Computed values

GaAlNP [P3m1]
functional: HISS
volume per atom: 14.9 Å³ per atom

AgInSnTe2Se2 [P1]
functional: SCAN+rVV10
heat of formation: -0.30 eV per atom

Ti4C2SnP [P-6m2]
functional: r²SCAN-L
heat of formation: -0.95 eV per atom

LiCd2GaO4 [I-42m], at the lattice parameters of LiZn2GaO4
functional: HSE06 hybrid DFT
remark: without LO-TO splitting
top zone-centre optical mode: 726 1/cm

Ag2GeTe3 [Cmc2_1]
functional: HSE06 hybrid DFT
heat of formation: -0.15 eV per atom

PtAg2Cu [Cmmm], at the lattice parameters of PtPd2Cu
functional: DFT (PBEsol)
room-temperature resistivity: 2.8 μΩ·cm

LaNiO2 [P4/mmm], (001) in-plane biaxial strain of -1.6%
functional: PET-OMat-S (machine-learned potential)
E(ε) − E(0): 8.056 meV per atom
avg. in-plane stress (+ = tension): -6.204 GPa

MgZn2SbAs [C2/m]
functional: r2SCAN meta-GGA
remark: doubtful: it includes the strain energy of another functional's geometry
MgZn2As2–MgZn2Sb2 mixing energy (P-3m1 endmembers as reference): 27.19 meV per atom

Sr2ScAuO6 [Fm-3m]
functional: DFT (PBEsol)
Voigt-Reuss-Hill Poisson ratio ν_VRH: 0.268
longitudinal wave velocity of the polycrystalline aggregate: 6.377 km s⁻¹
vt (polycrystal): 3.591 km s⁻¹
Debye characteristic temperature from elastic data: 509.1 K

MgSc2SiN4 [I-42m]
functional: r²SCAN+D3(BJ)-ATM
volume per atom: 12.5 Å³ per atom

Ta4ZnC2P [P-6m2]
functional: MACE-MPA-0 (machine-learned potential)
GH: 120.8 GPa
Hill-averaged Young's modulus: 307.7 GPa
C11: 401.3 GPa
C12: 144.4 GPa
C13: 163.7 GPa
C33: 305.1 GPa

CaCu2Si [R-3m]
functional: PET-MAD-S 1.6 (machine-learned potential)
GH: 43.79 GPa
Hill-averaged Young's modulus: 110.1 GPa
C11: 194.4 GPa
C12: 48.07 GPa
C13: 26.93 GPa
C33: 114.3 GPa

CdGa2Se4 [P-42m], on the lattice of MgGa2Se4
functional: r2SCAN meta-GGA
lowest zone-centre optic mode frequency (negative when imaginary): 59.08 1/cm

NbRhIr2 [P4/mmm]
functional: DFT (PBEsol)
bulk modulus K: 327 GPa

Ag2CdSiS2Se2 [Fmm2]
functional: PET-OMAD-S (machine-learned potential)
lowest zone-centre optic mode frequency (negative when imaginary): 28.95 1/cm

CaCdOSe [P6_3mc]
functional: MACE-MPA-0+D3(BJ) (machine-learned potential)
heat of formation: -1.77 eV per atom

Pd3Cd2 [I4/mmm]
functional: HSE06 hybrid DFT
remark: without LO-TO splitting
top zone-centre optical mode: 183 1/cm

Zr2O [P-3m1]
functional: DFT-LDA
lowest zone-centre optic mode frequency (negative when imaginary): 110.8 1/cm

TaTi5Rh2 [P-4m2]
functional: HSE03+SOC
calculated energy band gap: 0.00 eV

ScNbSe4 [C2/m]
functional: MACE-MPA-0 (machine-learned potential)
volume per atom: 27.9 Å³ per atom

Na2AcLuTe4 [P2/m]
functional: DFT (PBEsol)
orientationally averaged effective hole mass (harmonic average): 0.356 m₀
GH: 17.29 GPa
Hill-averaged Young's modulus: 43.45 GPa
Voigt-Reuss-Hill Poisson ratio ν_VRH: 0.256
longitudinal wave velocity of the polycrystalline aggregate: 2.949 km s⁻¹

MoAu5 [Cmmm]
functional: BLYP
remark: not the ground state; doubtful: it includes the strain energy of another functional's geometry
heat of formation: 0.30 eV per atom

MgZn3S2Se2 [Cmm2]
functional: DFT (PBEsol)
volume per atom: 21.6 Å³ per atom

Zr2MoS6 [C2/m]
functional: DFT-LDA
remark: doubtful
heat of formation: -1.51 eV per atom

Ga2AlBSb4 [P3m1], (0001) in-plane biaxial strain of -2%
functional: r2SCAN meta-GGA
volume per atom: 25.4 Å³ per atom

AuO2F6 [P-1], at 1 GPa
functional: r²SCAN+D3(BJ)
volume per atom: 12.5 Å³ per atom
experiment: AuO2F6 (P-1) at ambient pressure: volume = 13.06 Å³/atom (diffraction)

Y4Fe4B3C [I4mm]
functional: r²SCAN+rVV10
average DOS within approximately ±0.4 eV of the Fermi level: 0.588 states/eV per atom
near-EF spin polarization: -34.71 %
maximum local spin moment: 1.680 μB
YFeB–YFeC mixing energy (P4/nmm endmembers as reference): -2.626 meV per atom

NbGa [Cmcm]
functional: rSCAN
remark: doubtful: the average over energy may be far from the value at the Fermi level itself, and can even change the other way
average DOS within approximately ±0.2 eV of the Fermi level: 0.247 states/eV per atom

LaZnCd [P6_3/mmc]
functional: PET-OMat-S (machine-learned potential)
volume per atom: 25.5 Å³ per atom

Al3As2Sb [I-4m2]
functional: WC
remark: doubtful: it includes the strain energy of another functional's geometry
heat of formation: -0.33 eV per atom

CoAl [P213]
functional: HSE06 hybrid DFT
calculated energy band gap: 0.46 eV
experiment: CoAl (Pm-3m): band gap = 0 eV (metallic, no gap)

Sb2Al3As5 [I-4m2], at 3 gigapascals
functional: DFT (PBEsol)
volume per atom: 24.7 Å³ per atom